2H-TaS2 (P63/mmc), sheet, 2 layers
functional: PBE+D3(BJ)
work function: 5.96 eV
measured: TaS2 (P63/mmc): work function 5.6 eV

ordered TiGa0.5Al0.5(110) (Pmmm), thickness t = 9.2 Å
functional: r2SCAN
work function: 4.38 eV

B1 hafnium nitride(110), thickness t = 6.4 Å
functional: PBE
work function: 3.57 eV
measured: HfN (Fm-3m): work function 3.7 eV

tantalum tin selenide TaSnSe4 (C2/m), atomically thin sheet, 2-layer stack
functional: PBE+D3(BJ)
work function: 5.30 eV

titanium mercury lead carbide Ti4HgPbC2 (P-6m2), (11-20)-oriented surface, thickness t = 6.3 Å
functional: PBEsol
work function: 3.67 eV

tellurium(100) (Cmmm), thickness t = 11.3 Å
functional: PBEsol
work function: 4.69 eV
measured: Te (P3121): work function 4.95 eV

WAs2 (C2/m), (100) surface, 7.9 Å film
functional: PBEsol
work function: 4.67 eV

Li5Sn2 (R-3m), (0001) surface, 6.6 Å film
functional: LDA
work function: 2.74 eV

silver, film with its surfaces parallel to the (111) planes, t ≈ 9 Å, outermost Ag atoms replaced with Fe
functional: WC
work function: 4.41 eV

AlGa5Se3S3, neutral missing Ga atom (VGa) (next to 1 Al, 2 S and 1 Se) in a sheet, supercell of 36 atoms
functional: PBEsol
remark: doubtful
work function: 5.68 eV

MnP-type nickel germanide(100), thickness t = 10.6 Å
functional: PBEsol
work function: 4.69 eV

face-centered cubic gold(110), thickness t = 7.2 Å
functional: PBEsol
work function: 5.04 eV
measured: work function 5.37 eV (fcc, (110) face)

ε-FeSi (P213), (001) surface, 8.9 Å film
functional: PBE
remark: doubtful
work function: 4.56 eV

NbSiC2 (R3m), (11-20) surface, 8.0 Å film
functional: PBE
work function: 3.96 eV

cobalt(II) telluride(10-10) (P63/mmc), thickness t = 13.3 Å
functional: PBEsol
work function: 4.57 eV

titanium gallium arsenide Ti2GaAs3 (P-6m2), (11-20)-oriented surface, thickness t = 5.4 Å
functional: PBE
work function: 4.63 eV

Ti-Rh compound TiRh (P-6m2), (11-20)-oriented surface, thickness t = 10.0 Å
functional: PBEsol
work function: 4.00 eV

titanium monosilicide(010) (Cmmm), thickness t = 16.8 Å
functional: r2SCAN+rVV10
work function: 3.63 eV

α-rhodium(III) oxide(0001), thickness t = 4.7 Å
functional: HSE06
work function: 5.15 eV

niobium trialuminide, film with its surfaces parallel to the (100) planes, t ≈ 8 Å, outermost Al atoms replaced with W
functional: PBEsol
work function: 4.94 eV

Sr-Ag-Sn compound SrAg2Sn2 (I4/mmm), (100)-oriented surface, thickness t = 9.2 Å
functional: LDA
work function: 4.17 eV

Au-Cu-Sn compound Au2CuSn (P4mm), (110)-oriented surface, thickness t = 7.5 Å
functional: PBE
work function: 4.48 eV

NbSe2, neutral Se vacancy in a sheet, 36-atom cell
functional: PBEsol
work function: 5.08 eV

D03 Fe3Ga(110), thickness t = 4.0 Å
functional: PBEsol
work function: 4.65 eV

GeSb (Fm-3m), (001) surface, 8.6 Å film
functional: PBEsol
work function: 4.42 eV

CeRuPO(100) (P4/nmm), thickness t = 8.0 Å
functional: PBE
work function: 3.76 eV

NiAs-type CrSb (P63/mmc), (10-10) surface, 13.7 Å film
functional: WC
work function: 4.75 eV

tungsten dioxide, film with its surfaces parallel to the (100) planes, t ≈ 10 Å, outermost O atoms replaced with S
functional: vdW-DF-cx
work function: 4.64 eV

Au2AgSn (Cmcm), (001) surface, 4.9 Å film
functional: optB88-vdW
work function: 4.79 eV

LaFeSi (P4/nmm), (100) surface, 6.1 Å film
functional: vdW-DF-C09
work function: 2.40 eV
measured: LaFeSi (P4/nmm): work function 3.2 eV (powder)

ordered Sn0.5Si0.5(100) (Pmma), H-passivated thin film, t = 8.6 Å
functional: PW91
work function: 4.13 eV

Ru-Ga compound Ru3Ga4 (C2/m), (001)-oriented surface, thickness t = 4.8 Å
functional: r2SCAN
work function: 4.24 eV